Computed values

TbCo4B4 (P42/nmc) was studied in GGA-PBE, where its volume equals 9.7 Å³ per atom.
CrNb2O6 (P4_2/mnm) was studied in r²SCAN+U, where its volume equals 11.2 Å³ per atom.
Na2Ca8Pb3Bi2 (I4/mmm) was studied in GGA-PBE, where its volume equals 37.3 Å³ per atom.
Within r²SCAN, CsFeS2 (Immm) is found to have a volume of 29.6 Å³ per atom. Measurements on CsFeS2 (Immm) find a volume of 28.79 Å³/atom (diffraction).